First-principles data

We ran PET-MAD-S 1.6 (machine-learned potential) on hexagonal CaSb [#194] and found that its volume is 32 Å³ per atom. We ran DFT-LDA on IrBiSe [P213] and found that its volume is 21 Å³ per atom. When Sn3Ge [C2/m] is calculated with r2SCAN meta-GGA, the volume is 32 Å³ per atom. When Ti3In [P4/mmm] is calculated with HSE12s, the volume is 18 Å³ per atom. We ran DFT (PBEsol) on trigonal LiRuF6 [#149] and found that its volume is 12 Å³ per atom. When BeZnS2 [Cm] is calculated with r2SCAN meta-GGA, the volume is 17 Å³ per atom. We ran HSE12s+SOC on hexagonal LuCuSi [#194] and found that its volume is 18 Å³ per atom. Measurements on it find a volume of 17.33 Å³/atom (diffraction). We ran rev-vdW-DF2 on monoclinic ordered In0.5Al0.25Ga0.25Se [#5] and found that its volume is 26 Å³ per atom. We ran HSE06 hybrid DFT on MgSn4Se5 [R-3m] and found that its volume is 26 Å³ per atom. When monoclinic Sb2O2S [#11] is calculated with r²SCAN+D4, the volume is 22 Å³ per atom. When hexagonal TiAuAl [#194] is calculated with PET-OMat-S (machine-learned potential), the volume is 16 Å³ per atom. When hexagonal ScPdSn [#186] is calculated with r2SCAN meta-GGA, the volume is 20 Å³ per atom. We ran DFT (PBEsol) on hexagonal Sc2TiO [#194] and found that its volume is 15 Å³ per atom. We ran PET-MAD-S 1.6 (machine-learned potential) on monoclinic LiCuP2 [#12] and found that its volume is 18 Å³ per atom. We ran DFT (PBEsol) on monoclinic EuCu2Sn2 [#12] and found that its volume is 21 Å³ per atom. When 1T-HfS2 [#164] is calculated with r²SCAN+rVV10, the volume is 22 Å³ per atom. When orthorhombic ordered C2Ge1.5Si1.5 [#44] is calculated with r2SCAN meta-GGA, the volume is 14 Å³ per atom. We ran DFT (PBEsol) on monoclinic Ba2SrPbPt2O6 [#8] and found that its volume is 16 Å³ per atom. When tetragonal SrZn3S4 [#123] is calculated with DFT-LDA, the volume is 18 Å³ per atom. When NiAuBi3 [P21/m] is calculated with DFT (PBEsol), the volume is 24 Å³ per atom. We ran r²SCAN+rVV10 on trigonal GeSc4STe6 [#164] and found that its volume is 28 Å³ per atom. When monoclinic AgBiO3 [#12] is calculated with r2SCAN meta-GGA, the volume is 15 Å³ per atom. Measurements on AgBiO3 (R-3) find a volume of 14.81 Å³/atom (diffraction). We ran MACE-MPA-0 (machine-learned potential) on orthorhombic ordered Sn0.5Ge0.5O2 [#47] and found that its volume is 11 Å³ per atom. We ran PET-MAD-S 1.6 (machine-learned potential) on orthorhombic Ba2SiO4 [#70] and found that its volume is 18 Å³ per atom. As measured, Ba2SiO4 (Pnma) has a volume of 15.84 Å³/atom (diffraction).